Al4Cu3La2Pt [C222, #21], Hg-on-Al substitution (site 2 of 3), 1 in 12 by DFT-r2SCAN -> unit-cell edge length a 5.999 angstrom, unit-cell edge length b 6.190 angstrom, c 10.28 angstrom, mean dopant–neighbour distance over the 4 closest atoms 2.648 angstrom, per-atom volume change ΔV/V0 1.142 %
AgCl6InLi2 [R3, #146] by DFT-r2SCAN -> unit-cell edge length a 6.497 angstrom, c 17.87 angstrom
GeN4SiZn2 [Pm, #6] by DFT-HSE06 -> unit-cell edge length a 4.429 angstrom, unit-cell edge length b 3.086 angstrom, c 6.445 angstrom
Au2Nb [P6/mmm, #191] by DFT-r2SCAN -> unit-cell edge length a 4.661 angstrom, c 2.744 angstrom [experiment: a = 4.61, c = 2.72 Å (diffraction)]